Cu2RbI3 [No. 62] | hybrid DFT (HSE06) | theoretical smallest valence-to-conduction band separation at the same k-point 3.51 eV
NaLiS [P4/nmm], no spin | DFT (r2SCAN) | density 1.97 g/cm3 | cohesive energy 3.27 eV per atom
SnNi7Ba8F32 [No. 1] | r2SCAN+U | average volume per atom 15.0 Å3/atom
NiGeP [P21/c], (20-1) surface, no spin | DFT (r2SCAN) | surface energy γ 1.13 J m-2
Co2CrTi3 [No. 65] | r2SCAN+rVV10 | largest atomic magnetic moment 1.52 Bohr magnetons | μ0M 0.30 T | absolute value of the spin polarization at EF 12 % | min(E_non-FM) − EFM 14 meV per magnetic atom
Fe2ZrSi2 [No. 57] | DFT (r2SCAN) | bulk elastic modulus 158 GPa
Be8Cd7PbO16 [No. 82] | r2SCANh | theoretical band gap 1.70 eV
InAsTe3 [No. 160] | hybrid DFT (HSE06) | theoretical smallest valence-to-conduction band separation at the same k-point 1.44 eV | theoretical SOC-corrected band gap 0.80 eV
C4H10ONBr [No. 14] | hybrid DFT (HSE06) | theoretical band gap 6.19 eV
Tl3Mg3Sc2 [No. 47] | DFT (r2SCAN) | density 7.16 g/cm3 | decomposition energy (negative if stable) 15 meV/atom | cohesive energy 2.65 eV per atom | total density of states (TDOS) at EF 0.44 per eV per atom
NiFe2B [No. 82], (1 2 1) surface | DFT (r2SCAN) | surface energy γ 2.62 J m-2
C2O2N2Br2 [No. 19] | r2SCAN+rVV10 | magnetic moment per atom 0.00 μB per atom
ZnCuAgGeTe4 [No. 82] | r2SCAN+rVV10 | average volume per atom 28.4 Å3/atom
Sc2SrO [No. 166] | hybrid DFT (HSE06) | theoretical band gap 0.00 eV
RaErAuSe3 [Cmcm], interstitial H | r2SCAN+rVV10, against HSE06's band edges (remark: 4f levels left out) | depth of the defect's deepest level from the nearer band edge 0.92 eV | EC − ED 0.92 eV | acceptor level above the VBM 1.04 eV
Y8Si7O28S [No. 8] | r2SCAN0 | magnetic moment per atom 0.00 μB per atom
LTA-type zeolite silica, S(Si) defect | r2SCAN, against HSE06's band edges | EC − ED 5.33 eV | acceptor level above the VBM 6.30 eV | depth of the defect's deepest level from the nearer band edge 2.04 eV
zinc metavanadate [No. 15] | r2SCAN+U | theoretical smallest valence-to-conduction band separation at the same k-point 3.22 eV; vs observed: ZnV2O6 (C2/m): smallest direct gap = 2.6 eV (powder, diffuse reflectance)
Ir4Na3Ge4 [No. 217], (1 0 0) surface | DFT (r2SCAN) | surface energy γ 1.16 J m-2
CuNb5 [No. 65], (0 1 0) surface | DFT (r2SCAN) | surface energy γ 2.15 J m-2
FeCa2N2 [No. 12] | DFT (r2SCAN) | density 3.49 g/cm3 | decomposition energy (negative if stable) -27 meV/atom | cohesive energy 4.58 eV per atom
RuRb2ONBr5 [No. 62], Va(Ru) (q = 0) defect, Ru-rich | r2SCAN+rVV10 | energy of formation 4.48 eV
CoSm2BaO5 [No. 71] | r2SCAN+U (remark: 4f moments left out) | largest atomic magnetic moment 2.46 Bohr magnetons | μ0M 0.00 T | min(E_non-FM) − EFM -54 meV per magnetic atom
strontium peroxide [No. 139] | DFT (r2SCAN) | E_f -2.09 eV per atom; vs observed: formation enthalpy = -633.6 kJ/mol (298 K, Kubaschewski thermochemical tables)